strained cells' levels (r2SCAN, without spin-orbit coupling) gives MgCN2 [R-3m] an electrons' deformation potential of 3.0 eV.
r2SCAN's bands fitted to HSE06's (with spin-orbit coupling) gives MgZn₄Se₅ (magnesium zinc selenide) [I4̄, no. 82] (temperature: 600, bands: hse06, carriers: electrons, doping: 19) a band gap of the bands used, in HSE06 with spin-orbit coupling of 2.44 eV.
time-dependent r2SCAN predicts that Rb2TcBr6 [Fm-3m] has a main peak of electron energy loss by TDDFT of 21.9 eV.
DFT (PBEsol) predicts that the (101̄0) surface of NiAs-type IrSb has a surface energy of 1.05 J/m2.
r2SCAN meta-GGA gives perovskite CrMn₂SbO₆ a volume of 10.6 Å³/atom. When CrMn2SbO6 (P21/c) is measured, the volume is 10.63 Å³/atom (300 K, diffraction).
r2SCAN meta-GGA predicts that the (211) surface of Ni3InN [Pm-3m] (no spin) has a surface energy of 1.51 J/m2.
r2SCAN meta-GGA gives Ti₅Ga₃O (titanium gallium oxide) [P6₃/mcm, no. 193] (remark: the magnetic order is undecided) a largest atomic moment of 0.38 μB, a magnetisation of 0.00 T, a size of the spin polarisation at Fermi level of 0.00 % and a lead of parallel spins over the best other order of -4 meV per magnetic atom.
r2SCAN+rVV10 predicts that CdAg₄Ge₂S₇ [Cc, no. 9] has a volume of 22.2 Å³/atom. Experiment gives it a volume of 22.37 Å³/atom (diffraction).
the Boltzmann equation for a metal (r2SCAN, scaled by Ziman's formula, with PBEsol's spin-orbit correction) predicts that In₅Te₆ (indium telluride) [C2/m, no. 12] has a phonon-limited resistivity at 77 K by Ziman's formula in r2SCAN, with any correction for spin-orbit coupling of 8.38 μΩ cm.
the Boltzmann equation for a metal (on r2SCAN's electron-phonon coupling, with PBEsol's spin-orbit correction) gives Pt₃Cd₂In₂ intermetallic [R3̄m, no. 166] a mean free path of electrons at 300 K in r2SCAN, with any correction for spin-orbit coupling of 18.2 nm, a phonon-limited resistivity at 300 K in r2SCAN, with any correction for spin-orbit coupling of 9.47 μΩ cm, a resistivity at 300 K of a square wire 8 nm wide in r2SCAN, with any correction for spin-orbit coupling of 19.0 μΩ cm, a Drude lifetime of the electrons at 300 K of 18.0 fs, a ratio of the highest to the lowest resistivity by direction in r2SCAN, with any correction for spin-orbit coupling of 2.65 and a phonon-limited resistivity at 300 K along the best direction in r2SCAN, with any correction for spin-orbit coupling of 7.50 μΩ cm.
r2SCAN meta-GGA predicts that HfSnO₄ (hafnium tin oxide) [Cmmm, no. 65] has a shear modulus of 104 GPa and a Young's modulus of 268 GPa.
an optimally tuned hybrid (PBE-based) predicts that chalcopyrite InCuTe₂ has a tuned share of exact exchange at short range of 28.9 % and a spread of the Wannier function that it's tuned on of 7.91 Å².
r2SCAN meta-GGA gives ZnNa₂SiO₄ [Pc, no. 7] an electronic permittivity of 2.64, a lowest optical vibration at Γ of 100 cm⁻¹, a highest vibration at Γ, with the longitudinal shift of 988 cm⁻¹, a lowest polar vibration of 194 cm⁻¹ and a static birefringence of 0.24.
r2SCAN meta-GGA gives BaAs₂ (barium arsenide) [Pc, no. 7] a net magnetic moment of 0.00 μB/atom.
HSE06 hybrid DFT gives Ba2Sc2O5 [Pbam] a calculated least direct gap of 4.32 eV.
r2SCAN meta-GGA predicts that Zr₈O₃N₄ [R3̄m, no. 166] has a volume of 12.8 Å³/atom.
r2SCAN meta-GGA predicts that RuPSe [P2₁/c, no. 14] has a net magnetic moment of 0.00 μB/atom.
r2SCAN+rVV10 predicts that the (011̄8) surface of AlCdSbTe [R3m, no. 160] has a surface energy of 0.55 J/m2.
r2SCAN+U gives Sr₂CoSe₃O₉ [P1̄, no. 2] a net magnetic moment of 0.00 μB/atom.
Boltzmann equation in PET-MAD, on a structure that the potential relaxed and DFT didn't predicts that SrZn₂P₂ (strontium zinc phosphide) [P3̄m1, no. 164] (temperature: 300, grain: 20) has a mean lattice thermal conductivity in grains of 20 nm at 300 K by the Boltzmann equation in a learned potential of 3.02 W/(m K).
r2SCAN+rVV10 gives the (110) surface of NaSr₂AlP₃ (sodium strontium aluminum phosphide) [C2/m, no. 12] (remark: may be polar) a surface energy of 0.87 J/m2.
r2SCAN meta-GGA predicts that Ca₄GeO₆ [R3̄c, no. 167] has a lattice thermal conductivity along a at 300 K by the Boltzmann equation in r2SCAN of 4.65 W/(m K), a lattice thermal conductivity along b at 300 K by the Boltzmann equation in r2SCAN of 4.65 W/(m K), a lattice thermal conductivity along c at 300 K by the Boltzmann equation in r2SCAN of 6.86 W/(m K), a free path beyond which half of the heat is carried at 300 K by the Boltzmann equation in r2SCAN of 20.3 nm, a mean lattice thermal conductivity with one isotope of each element at 300 K by the Boltzmann equation in r2SCAN of 5.43 W/(m K) and a share of the heat-carrying phonons' scattering that is by four-phonon collisions at 300 K by the Boltzmann equation in r2SCAN of 6.5 %.
r2SCAN meta-GGA predicts that the (210) surface of HfIrGe (hafnium iridium germanide) [Pnma, no. 62] has a surface energy of 1.75 J/m2.
r2SCAN meta-GGA gives the (010) surface of β-LaS₂ a surface energy of 0.60 J/m2.
Boltzmann equation in the hybrid HSE06 gives Gd₃YO₆ (gadolinium yttrium oxide) [R3̄, no. 148] a share of the lattice thermal conductivity that is tunnelling between modes at 300 K by the Boltzmann equation in HSE06 of 4.10 % and a mean width of the phonons, as a share of their frequency, at 300 K by the Boltzmann equation in HSE06 of 1.83 %.
r2SCAN meta-GGA gives Sc₃CO₂ [Immm, no. 71] a plasma energy in r2SCAN of 4.85 eV, a resistivity at 300 K of a square wire 8 nm wide in r2SCAN of 23.9 μΩ cm, a phonon-limited resistivity at 77 K by Ziman's formula in r2SCAN of 0.40 μΩ cm, a Drude lifetime of the electrons at 300 K in r2SCAN of 16.4 fs, a rise of the phonon-limited resistivity with temperature at 300 K in r2SCAN of 0.501 % per K and a ratio of the highest to the lowest resistivity by direction in r2SCAN of 1.24.
HSE06 hybrid DFT predicts that RbCu₂VS₄ (rubidium copper vanadium sulfide) [Ama2, no. 40] has a lattice thermal conductivity along a at 300 K by the Boltzmann equation in HSE06 of 0.40 W/(m K), a lattice thermal conductivity along b at 300 K by the Boltzmann equation in HSE06 of 0.21 W/(m K), a lattice thermal conductivity along c at 300 K by the Boltzmann equation in HSE06 of 0.76 W/(m K), a free path beyond which half of the heat is carried at 300 K by the Boltzmann equation in HSE06 of 4.0 nm, a mean lattice thermal conductivity with one isotope of each element at 300 K by the Boltzmann equation in HSE06 of 0.46 W/(m K) and a share of the heat-carrying phonons' scattering that is by four-phonon collisions at 300 K by the Boltzmann equation in HSE06 of 31.3 %.
r2SCAN meta-GGA predicts that BaAgIn₂Sn intermetallic [I4mm, no. 107] has a mean ε2 of the transitions between bands from 800 to 2500 nm of 22.9, a mean absorption of a small sphere in water from 700 to 1350 nm of 4.74 μm² per μm³ and a mean absorption of a small sphere in water from 400 to 700 nm of 12.7 μm² per μm³.
r2SCAN meta-GGA predicts that the (20-21) surface of YCo3Ga2 [P6/mmm] has a surface energy of 1.67 J/m2.
r2SCAN+rVV10 gives Be₅Te₃Se₂ [C2, no. 5] a density of 4.80 g/cm³, an energy above competing phases of 27 meV/atom and a cohesive energy of 3.85 eV/atom.
r2SCAN meta-GGA predicts that Ac₃N₂ (actinium nitride) [R3̄m, no. 166] has a net magnetic moment of 0.00 μB/atom.
strained cells' stresses (r2SCAN) gives 2H-ScCuO₂ (temperature: 300, bands: hse06, carriers: holes, doping: 19) a longitudinal modulus, as AMSET was given it of 215 GPa.